According to r2SCAN meta-GGA, an indium dopant on a ruthenium site (InRu) in Ru2B3 (No. 194) (1/16 substitution) has an a-axis length of 2.926 Å, a lattice parameter c of 12.88 Å, a mean dopant–neighbour distance over the 7 closest atoms of 2.369 Å and a volume change per atom of 2.092 %.

According to HSE06 hybrid DFT, the (11-20) surface of HgZnS2 (R3m) (5.9 Å film) has a valence band maximum below the vacuum level of 6.43 eV.

According to HSE06 hybrid DFT, KAuSe2 (No. 127) has a calculated widest DOS gap near the Fermi level E_F of 1.659 eV and a calculated energy gap between occupied and unoccupied states of 1.659 eV.

According to DFT (PBEsol), ZrNi6Ge6 (No. 162) has an a-axis length of 5.045 Å and a lattice parameter c of 7.737 Å.

According to r2SCAN meta-GGA, Sc2Al3N5 (No. 44) has an a-axis length of 3.222 Å, a unit-cell parameter b of 16.71 Å and a lattice parameter c of 4.414 Å.

At the r2SCAN+SOC level, neutral antisite hafnium on the palladium sublattice (HfPd) (site 4 of 4) in Hf2Pd9Sn (No. 123) (pure-element reservoirs, 24-atom supercell) (remark: doubtful: it includes the strain energy of another functional's geometry) shows a formation energy E_f of 1.11 eV.

According to DFT (PBEsol), a (1 1 0)-oriented surface of Rb2CaBr4 (No. 12) (8.2-Å-thick slab) has a valence band maximum below the vacuum level of 6.29 eV.

According to DFT (PBEsol), K2CdSbH (P21/m) (remark: without LO-TO splitting) has a highest Γ-point phonon frequency of 1079 1/cm.

At the HSE12 level, a carbon dopant on an oxygen site (CO) in Cu6InO8 (No. 225) (3.12% C doping) (remark: doubtful: the k-mesh, or the interpolation on it, may be too coarse) shows an electronic DOS in a window of about ±0.4 eV centered on the Fermi energy of 0.246 states/eV per atom.

At the HSE06 hybrid DFT level, a (1 0 0)-oriented surface of Ca2LaIr (No. 62) (11.3-Å-thick slab) shows an electronic DOS in a window of about ±0.2 eV centered on the Fermi energy of 0.801 states/eV per atom.

According to DFT (PBEsol), a thin (100)-oriented layer of NbMo2Al8 (~14 Å thick, indexed on the ordered crystal's axes, outermost Al replaced by Ti) has an electronic DOS in a window of about ±0.2 eV centered on the Fermi energy of 0.417 states/eV per atom.

At the MS0 level, a bismuth dopant on a titanium site (BiTi) (site 3 of 3) in Ti3SiO8 (No. 6) (1/6 substitution) shows a net spin magnetization integrated over the cell of 0.999 μ_B and a largest on-site spin moment of 0.182 μ_B.

At the HSE06 hybrid DFT level, a (1 1 0)-oriented surface of cadmium germanium nitride (No. 122) (5.2-Å-thick slab) shows a valence band maximum below the vacuum level of 6.10 eV.

According to HSE06 hybrid DFT, KTiF2Cl2 (No. 123) has a largest on-site spin moment of 0.897 μ_B.

At the AM05 level, a magnesium dopant on a titanium site (MgTi) in ramsdellite titanium(IV) oxide (1/8 substitution) (remark: doubtful) shows a calculated widest DOS gap near the Fermi level E_F of 1.585 eV. Measurements on undoped TiO2 (anatase, I41/amd) find a band gap of 3.27 eV (powder, UV-Vis diffuse reflectance).

According to HSE06 hybrid DFT, Ta4Nb5 (No. 164) (remark: doubtful: it includes the strain energy of another functional's geometry) has a formation energy per atom of 0.00 eV atom⁻¹.

According to r2SCAN meta-GGA, AuAl7 (Fm-3m) (remark: doubtful) has an electronic DOS in a window of about ±0.4 eV centered on the Fermi energy of 0.335 states/eV per atom.

At the HSE06 hybrid DFT level, a neutral missing cobalt atom (VCo) (next to 12 Co) in Co4Cu (No. 139) (copper-rich, 25 atoms/cell) (remark: doubtful: it includes the strain energy of another functional's geometry) shows a formation energy E_f of 0.78 eV.

At the AM05 level, Ag2La4HgSn (No. 47) shows an electronic DOS in a window of about ±0.4 eV centered on the Fermi energy of 0.930 states/eV per atom.

At the mBJ level, TaNbSbO7F (No. 38) (remark: doubtful) shows a hole effective mass (harmonic mean over directions) of 2.708 m₀.

According to PET-OMat-S (machine-learned potential), Zr3Rh2NiGa3 (P-62m) (remark: without LO-TO splitting) has a highest Γ-point phonon frequency of 224 1/cm.

According to TM, a hafnium dopant on a zirconium site (HfZr) in Mg3Zr2 (No. 166) (1/14 substitution) (remark: doubtful: it includes the strain energy of another functional's geometry) has an energy of substitution of 0.02 eV.

At the MS-PBEl level, the (100) surface of Fr2PtH2 (I4/mmm) (8.8 Å film) (remark: doubtful: it includes the strain energy of another functional's geometry) shows a surface energy of 0.30 J/m^2.

At the r2SCAN+SOC level, Ba3AlO5 (I4/mcm) shows an electronic DOS in a window of about ±0.4 eV centered on the Fermi energy of 0.795 states/eV per atom.

According to r2SCAN meta-GGA, a (1 1 0)-oriented surface of MgLa2Zn (No. 225) (10.7-Å-thick slab) has an electron work function of 3.01 eV.

At the HSE06 hybrid DFT level, a ruthenium dopant on a bismuth site (RuBi) in bismuth oxyselenide (No. 139) (6.25% Ru doping) (remark: doubtful: the run may have ended in a false, metastable or unconverged electronic or spin state) shows a calculated widest DOS gap near the Fermi level E_F of 0.787 eV, a calculated energy gap between occupied and unoccupied states of 0.099 eV, a net spin magnetization integrated over the cell of 3 μ_B and a largest on-site spin moment of 2.914 μ_B.

At the r2SCAN meta-GGA level, YNi2Zn4 (No. 136) shows a formation energy per atom of -0.35 eV atom⁻¹.

According to HSE06 hybrid DFT, a (0 1 0)-oriented surface of ScNiGe (No. 62) (4.0-Å-thick slab) (remark: doubtful: this k-mesh is coarse for a metal) has a valence band maximum below the vacuum level of 4.22 eV.

According to LAK, InGa3AsPSb2 (No. 24) (remark: doubtful: it includes the strain energy of another functional's geometry) has a formation energy per atom of -0.34 eV atom⁻¹.

At the r2SCAN meta-GGA level, HfIr5Al4 (No. 123) shows a formation energy per atom of -1.06 eV atom⁻¹.

At the DFT-LDA level, a (1 0 0)-oriented surface of Cr2As (No. 129) (7.0-Å-thick slab) (remark: doubtful: it includes the strain energy of another functional's geometry) shows a surface energy of 2.27 J/m^2.

According to r2SCAN meta-GGA, CePdCd (No. 189) has a total magnetic moment per atom of 0.30 Bohr magnetons per atom.